Simulation summary

1. β-LiAg (space group Pm-3m): r2SCAN meta-GGA B<sub>0</sub> 44 GPa
2. rhombohedral Ga<sub>5</sub>P<sub>4</sub>As (space group R3m): PET-MAD-S 1.6+D3(BJ) (machine-learned potential) B<sub>0</sub> 78 GPa
3. InGaNSb (space group Pmm2): MACE-MPA-0 (machine-learned potential) (remark: doubtful: it relaxed to a cell whose proportions differ from the given one's by over 8%) B<sub>0</sub> 57 GPa
4. Sr2PH (space group P4/mmm): PET-MAD-S 1.6 (machine-learned potential) B<sub>0</sub> 42 GPa
5. rhombohedral Mo<sub>6</sub>SbTe<sub>8</sub> (space group R-3): PET-OMAD-S (machine-learned potential) B<sub>0</sub> 54 GPa
6. In3AlN4 (space group R3m), on the lattice of In3GaN4: CHGNet 0.3.0 (machine-learned potential) B<sub>0</sub> 115 GPa
7. CuBr (space group Fm-3m): r2SCAN meta-GGA B<sub>0</sub> 59 GPa [lab value: CuBr (zincblende, F-43m): bulk modulus = 39 GPa]
8. monoclinic YNbO<sub>4</sub> (yttrium orthoniobate) (space group P2<sub>1</sub>/c): MACE-MPA-0 (machine-learned potential) B<sub>0</sub> 169 GPa
9. monoclinic In<sub>5</sub>P<sub>2</sub>As<sub>3</sub> (space group Cm): PET-OMat-S (machine-learned potential) B<sub>0</sub> 52 GPa
10. tetragonal Zr<sub>2</sub>WC<sub>3</sub> (space group I4/mmm): MACE-MPA-0 (machine-learned potential) B<sub>0</sub> 316 GPa
11. CsCl-type cobalt monoaluminide: PET-OMAD-S (machine-learned potential) B<sub>0</sub> 180 GPa [lab value: bulk modulus = 162 GPa]
12. orthorhombic Sr<sub>2</sub>ZrTiO<sub>6</sub> (space group Amm2): SevenNet-l3i5+D3(BJ) (machine-learned potential) B<sub>0</sub> 134 GPa